[r²SCAN] Si6C5Ge (Cm), As substituting for C (site 3 of 5), 1 in 15: substitution energy E_sub = 1.63 eV
[PW91] SnGe2Te3 (Cm), (010) surface, 6.5 Å film (remark: doubtful: it includes the strain energy of another functional's geometry): surface energy σ = 0.33 J m-2
[revPBE] VReSi4 (C2/m) (remark: doubtful: it includes the strain energy of another functional's geometry): ΔEf = -0.41 eV per atom
[GGA-PBE] orthorhombic nickel monogermanide, (100) facet, 10.7 Å slab: surface energy σ = 1.84 J m-2
[SevenNet-0 (machine-learned potential)] Hf2ZrC3 (P-3m1), (10-10) facet, 11.4 Å slab: surface energy σ = 3.61 J m-2
[r²SCAN+D3(BJ)+SOC] Ti2CSn MAX phase (P63/mmc), In substituting for Sn, under +1.6% of biaxial strain in the (0001) plane (on the ordered crystal's own axes), 1 in 8: near-Fermi-level density of states (DOS, window half-width ≈ 0.4 eV) = 0.446 states/eV per atom
[DFT-LDA] chromium silicon tritelluride (CrSiTe3), neutral Si on the Cr site (Si_Cr) in a sheet, pure-element reservoirs, 30-atom supercell (remark: doubtful: it includes the strain energy of another functional's geometry): formation energy = 0.14 eV
[GGA-PBE] indium monoantimonide (InSb), (110) surface slab, roughly 9 Å in thickness, outermost Sb sites occupied by As: theoretical direct band gap = 0.586 eV
[GGA-PBE] Ge2SiN4 (Pm), In substitutional on Ge (In_Ge) (site 3 of 4), 1/12 substitution (remark: doubtful: the moment doesn't fit the electron count, so bands are partly filled on this k-mesh): theoretical maximum gap around the Fermi energy = 2.379 eV, theoretical E_LUMO − E_HOMO = 0.000 eV
[r²SCAN] bcc elemental tantalum: Poisson's ratio (Voigt–Reuss–Hill average) = 0.351, longitudinal wave velocity of the polycrystalline aggregate = 4.200 km/s, S-wave velocity of the polycrystalline material = 2.015 km/s, Debye temperature derived from elastic moduli = 256.8 K [measured: Poisson's ratio 0.35 (body-centered cubic), longitudinal speed of sound 4.1 km/s (polycrystal, 293 K), transverse speed of sound 2.09 km/s (polycrystal), Debye temperature 230 K (approximate value)]
[PET-OMat-S (machine-learned potential)] W2Mo (Fmmm), (010) surface, 4.5 Å film: surface energy σ = 2.91 J m-2
[GGA-PBEsol] cubic perovskite KMnF3 (Pm-3m), Al substituting for Mn, 1 in 8 (remark: doubtful): substitution energy E_sub = -1.54 eV
[HSE06@PBE] ordered Sn0.5Ge0.5Se (P2_1/m), 2D slab, 1-layer: electron affinity = 3.76 eV
[GGA-PBEsol] IrPdSi2 (Pmm2), Ga substitutional on Si (Ga_Si) (site 4 of 6), doped with 16.7% gallium: near-Fermi-level density of states (DOS, window half-width ≈ 0.4 eV) = 0.317 states/eV per atom
[vdW-DF] MgO (Fm-3m), (001) surface, 10.6 Å film: IP = 5.16 eV [measured: MgO (Fm-3m): ionisation energy 6.7 eV (MIES)]
[GGA-PBEsol] IrPtSi2 (Pmc2_1): cell volume per atom = 14.5 Å^3/atom